Simulation summary

Task: estimate the WC result for lanthanum on the strontium site in orthorhombic CCsFO3Sr (space group Amm2, No. 38) (on 1 of 4 sublattice sites) (remark: doubtful: the moment doesn't fit the electron count, so bands are partly filled on this k-mesh).
Answer: total spin moment m_s of the cell 0.628 μ_B and maximum atom-resolved spin moment 0.291 μ_B

Q: What does WC give for PdZn3 (space group I4/mmm)?
A: The density of electronic states g(E) within roughly 0.2 eV on either side of the Fermi level is 0.221 states/eV per atom and the Fermi-surface average of v_F is 10.50 10⁵ m/s.

Q: What does DFT-r2SCAN give for Zr3MoC2N2 (space group P1)?
A: The density of electronic states g(E) within roughly 0.4 eV on either side of the Fermi level is 0.364 states/eV per atom.

Task: estimate the DFT-PBEsol result for a (11-20)-oriented surface of trigonal AlAsInSb (space group P3m1, No. 156) (t_film = 6.5 Å).
Answer: electron affinity 4.49 eV

Q: What does PBEsol+SOC give for a (001)-oriented surface of tetragonal Bi2NiO6 (space group P42/mnm, No. 136) (t_film = 4.9 Å)?
A: The magnetic moment per atom is 0.23 Bohr magnetons per atom.

Experimentally, SnO2 (P42/mnm) has an ionisation energy of 8.6 eV.
Q: What does HISS give for a (001)-oriented surface of orthorhombic tin dioxide (space group Pnma, No. 62) (t_film = 11.3 Å)?
A: The VBM depth below vacuum is 10.06 eV.

Task: estimate the N12 result for zinc on the germanium site in quartz-type germanium dioxide (on 1 of 9 sublattice sites).
Answer: total spin moment m_s of the cell 2 μ_B and maximum atom-resolved spin moment 0.447 μ_B

Q: What does mBEEF give for orthorhombic AlAs6Ga3In2 (space group Pmm2, No. 25)?
A: The calculated widest DOS gap near the Fermi level E_F is 0.580 eV and the calculated HOMO-LUMO gap is 0.580 eV.

Q: What does DFT-r2SCAN give for neutral nitrogen at an interstitial site in triclinic Al11RuY (space group P-1, No. 2) (vs. pure elements, 26 atoms/cell)?
A: The ΔE_f is -1.96 eV.

When H2O5V2 (C2/m) is measured, the optical gap is 1.2 eV (nanostructure, absorption onset from reflectance).
Task: estimate the DFT-r2SCAN result for a (100)-oriented surface of monoclinic H2O5V2 (space group C2/m, No. 12) (t_film = 6.0 Å).
Answer: calculated bandgap 0.34 eV

Task: estimate the DFT (LDA) result for orthorhombic diphosphorus trisulfide (space group Pmn21, No. 31).
Answer: calculated bandgap 2.21 eV

Q: What does DFT-HSE06 give for triclinic InPS2Se2 (space group P1, No. 1)?
A: The calculated widest DOS gap near the Fermi level E_F is 2.971 eV and the calculated HOMO-LUMO gap is 2.971 eV.

Task: estimate the PET-OMat-S (machine-learned potential) result for PtNi3Cu2Al4 (space group P3m1).
Answer: minimum optical phonon frequency ω_min at the Γ point (imaginary modes negative) 72.28 cm^-1

Q: What does SevenNet-l3i5 (machine-learned potential) give for zinc on the indium site (next to 2 As and 2 Sb) in monoclinic As3GaIn3Sb (space group Pm, No. 6) (on 1 of 12 sublattice sites)?
A: The ΔE_sub is -0.27 eV.

Q: What does DFT-PBEsol give for the (001) surface of RbHgBr3 (space group C2/m) (10.2 Å film)?
A: The VBM depth below vacuum is 6.34 eV.

Q: What does DFT-PBEsol give for monoclinic AuNiY (space group P21/c, No. 14)?
A: The V/N is 18.1 Å^3/atom.